Simulation summary

Calculations on LiMnO₂ in P2/c, #13 with HSE06 yield a total magnetic moment per atom of 0.00 μ_B/atom.

With MVS, we obtain for ordered CoPt₄Zn₀.₅Cd₀.₅ in I4/mmm, #139 (at 15 gigapascals) a total magnetic moment per atom of 0.50 μ_B/atom.

With rev-vdW-DF2+SOC, we obtain for Ba2OsBiO6 in R-3 (remark: not the ground state) a total magnetic moment per atom of 0.26 μ_B/atom.

In experiments on unstrained MnFe2Si (Fm-3m), the saturation moment per atom is 0.625 μB (isothermal magnetization at 100 K). With LDA, we obtain for MnFe2Si in Fm-3m (+1.6% biaxial strain in the (110) plane, other dimensions held) a total magnetic moment per atom of 0.75 μ_B/atom.